First-principles data

| Formula | Symmetry | Case | Method | Remark | Result | observed |
|---|---|---|---|---|---|---|
| WC-type zirconium monotelluride | - | - | AM05 | - | electronic DOS in a window of about ±0.2 eV centered on the Fermi energy 0.145 states/eV per atom | - |
| CaIrO3-type magnesium metagermanate | - | - | DD-r2SCANH+SOC | - | computed electronic band gap 6.20 eV | MgGeO3 (Pbca): optical gap 5.68 eV (polycrystal, 295 K, diffuse reflectance) |
| tetragonal TaRhNiCu | No. 119 | - | r²SCAN | - | mean atomic volume 13.3 A^3/atom | - |
| rhombohedral ScYS3 | No. 161 | - | r²SCAN | - | static k value 18.3 | - |
| rhombohedral Lu2RuNi3 | No. 166 | under biaxial strain of -1.2% in the (10-10) plane | HSE | - | computed electronic band gap 0.00 eV | - |
| orthorhombic cesium peroxide | No. 64 | ε_[010] = +1.5%, uniaxial | HSE | - | computed lowest direct bandgap 3.258 eV | - |
| tetragonal KCuO | No. 139 | under biaxial strain of +1.5% in the (001) plane | r²SCAN | without LO-TO splitting | highest phonon wavenumber at q = 0 (without LO–TO splitting) 595 cm^-1 | - |
| trigonal Cd2HgZn3Te6 | No. 156 | - | vdW-DF-C09 | - | formation energy from the elements -0.20 eV atom⁻¹ | - |
| tetragonal Ti2AgCu | No. 99 | with the lattice vectors of Hf2AgCu | LDA | - | electronic DOS in a window of about ±0.2 eV centered on the Fermi energy 0.669 states/eV per atom; ⟨v_F⟩ 3.481 10⁵ m/s | - |
| tetragonal TiNbMoAl5 | No. 123 | - | HSE | without LO-TO splitting | highest phonon wavenumber at q = 0 (without LO–TO splitting) 348 cm^-1 | - |
| Hf3Se5Te | P3m1 | - | rVV10 | - | electronic DOS in a window of about ±0.2 eV centered on the Fermi energy 0.186 states/eV per atom; VRH shear modulus G 21.68 GPa; aggregate Young's modulus Y (VRH) 53.65 GPa; stiffness matrix element C11 99.81 GPa; stiffness matrix element C12 20.43 GPa; stiffness matrix element C13 12.25 GPa | - |
| Cd4SnSe2Te3 | R3m | on the lattice of Pb4SnSe2Te3 | r²SCAN | without LO-TO splitting | highest phonon wavenumber at q = 0 (without LO–TO splitting) 153 cm^-1 | - |
| tetragonal TaW2Mo2 | No. 139 | - | EAM (force field) | - | lowest zone-center optical phonon frequency (negative if imaginary) 106.6 cm^-1 | - |
| CsBiS2 | R-3m | - | r²SCAN | - | mean atomic volume 30.8 A^3/atom | - |
| tetragonal Ti2ZnAl | No. 123 | - | r²SCAN | - | a-axis lattice constant 2.795 Å; unit cell dimension c 7.984 Å; crystallographic density D_x 5.008 g/cm³; average nearest-neighbor distance ⟨d_NN⟩ 2.794 Å | - |
| monoclinic Rb2ThCl4IBr | No. 8 | with the lattice vectors of Cs2ThCl4IBr | HSE | - | computed electronic band gap 5.46 eV | - |
| rhombohedral ordered SnS0.375Se0.125Te0.5 | No. 166 | - | r2SCANh | doubtful: the run may have ended in a false, metastable or unconverged electronic or spin state | computed electronic band gap 0.27 eV | - |
| orthorhombic ordered Hf0.5Ti0.5Ta3Si2 | No. 38 | - | GGA-PBEsol | - | polycrystalline longitudinal sound velocity 5.508 km/s; speed of sound (shear waves, polycrystal) 3.193 km/s; Debye temperature from elastic wave velocities 419.0 K | - |
| W3Cr5 | P4/mmm | - | AM05 | - | mean atomic volume 12.9 A^3/atom | - |
| L12 Pt3Co | - | - | PET-OMat-S (machine-learned potential) | - | highest Γ-point phonon frequency of the simulation cell 212.3 cm^-1 | - |
| CsCl2 | C2/m | - | DD-r2SCANH | - | computed lowest direct bandgap 5.099 eV | - |
| tetragonal Ag6S2Se | No. 139 | - | GGA-PBEsol | without LO-TO splitting | highest phonon wavenumber at q = 0 (without LO–TO splitting) 226 cm^-1 | - |
| rhombohedral ScTaC2 | No. 166 | with the lattice vectors of YTaC2 | LDA | - | computed electronic band gap 0.00 eV | - |
| tetragonal GaAl2As2Sb | No. 119 | - | GGA-PBEsol | doubtful | average ε_∞ 12.48; zero-frequency electronic refractive index (directional average) 3.533 | - |
| cubic ScHfRuCo | No. 216 | - | PBEsol+DMFT | - | computed electronic band gap 0.00 eV | - |
| δ′-niobium nitride | - | ε_[0001] = +0.8%, uniaxial | HSE12 | - | computed electronic band gap 0.00 eV | unstrained NbN (phase not stated): band gap 0 eV (a metal, no gap) |
| orthorhombic Pt4AuCuSn2 | No. 38 | with the lattice vectors of Ni4AuCuSn2 | SOGGA | - | electronic DOS in a window of about ±0.2 eV centered on the Fermi energy 0.371 states/eV per atom | - |
| hexagonal Mo3N | No. 182 | - | r2SCAN+SOC | - | electronic DOS in a window of about ±0.2 eV centered on the Fermi energy 0.651 states/eV per atom | - |
| orthorhombic MgLiVO4 | No. 63 | P = 2.5 GPa | M08-HX | - | computed electronic band gap 8.71 eV | MgLiVO4 (Cmcm) at ambient pressure: band gap 3.43 eV (powder, UV-Vis diffuse reflectance) |
| tetragonal Ba3CaN2O | No. 123 | - | r²SCAN | - | computed electronic band gap 0.00 eV | - |
| trigonal MgCd2S3 | No. 164 | under biaxial strain of -1% in the (0001) plane | r2SCANh | - | computed lowest direct bandgap 2.595 eV | - |
| ZrNi4Sn | F-43m | - | r²SCAN | - | lowest zone-center optical phonon frequency (negative if imaginary) 58.46 cm^-1 | - |